Simulation summary

compound  symmetry  case  observed  theory  remark  result
GeSi2N4  Pm  at 10 GPa  -  PET-OMat-S (machine-learned potential)  -  cell volume per atom 10.8 Å3/atom
PbS4Sn3  R-3m  -  -  GGA-PBE  -  density 5.621 g cm⁻³; avg. NN distance rNN 2.935 Å; a 4.164 Å; length of lattice vector c 40.81 Å; average of the 6 shortest interatomic distances from the Pb site 2.993 Å
GeNi2PtSi4  Pm  constrained to the PtPdNi2Si4 lattice  -  GGA-PBEsol  -  calculated band-gap energy 0.00 eV
BiSbSeTe2  -  sheet, -3% uniaxial strain along a shortest lattice vector  -  r²SCAN  -  calculated band-gap energy 0.93 eV
Li6SiTe8W  P-42m  -1.6% (001) biaxial strain  -  GGA-PBE  -  cell volume per atom 35.5 Å3/atom
Al4Ga2PNAs4  C222  -  -  DFT-LDA  -  cell volume per atom 19.3 Å3/atom
MoSe4W  -  two-dimensional structure, uniaxial ΔL/L0 = +0.75% along the in-plane direction orthogonal to a shortest lattice vector  -  Stillinger-Weber (force field)  without LO-TO splitting  top zone-centre optical mode 392 cm⁻¹
CO2  C222_1  -  CO2 (alpha-CO2 (cubic), Pa-3): highest zone-centre phonon = 2344 cm⁻¹ (film, 65 K, infrared transmission spectroscopy)  GGA-PBE  without LO-TO splitting  top zone-centre optical mode 1198 cm⁻¹
rutile HfO2  -  -  HfO2 (phase not stated): smallest direct gap = 5.9 eV  DFT-LDA  -  calculated minimum direct energy gap 3.955 eV
BaMgSe2  R-3m  at 2 GPa  -  MACE-MPA-0 (machine-learned potential)  without LO-TO splitting  top zone-centre optical mode 238 cm⁻¹
Li2MgMnPd4  R-3m  -  -  GGA-PBEsol  -  calculated band-gap energy 0.00 eV
Ge2SrZn2  I4/mmm  under 0.5 GPa  -  r2SCAN+D3(BJ)  -  density of states within about 0.2 eV of the Fermi energy 0.176 states/eV per atom
AlB2Ti3  P6_3/mmc  -  -  PET-MAD-S 1.6 (machine-learned potential)  -  Hill shear modulus 69.51 GPa; E_VRH 173.9 GPa; elastic stiffness coefficient c11 197.0 GPa; elastic stiffness coefficient c12 77.07 GPa; elastic stiffness coefficient c13 80.26 GPa; elastic stiffness coefficient c33 180.1 GPa
AuInMg2  Pmm2  +1% (010) biaxial strain  -  PET-OMat-S (machine-learned potential)  -  cell volume per atom 21.3 Å3/atom
O4TaY  P-4m2  -  O4TaY (phase not stated): optical gap = 5.1 eV (absorbance spectrum)  PBE0  -  calculated band-gap energy 4.68 eV
F6Na2Ni  Fm-3m  -  -  r²SCAN  doubtful: it includes the strain energy of another functional's geometry  formation energy -2.33 eV/atom